DFT results

- In3NSb2 [P3m1, #156]: HSE06 volume 27.9 Å³/atom
- Ag2O3 [Fdd2, #43], uniaxial strain ε = +1.5% along [001]: GGA-PBEsol volume 12.5 Å³/atom; vs experiment: unstrained Ag2O3 (Fdd2): volume 12.36 Å³/atom (diffraction)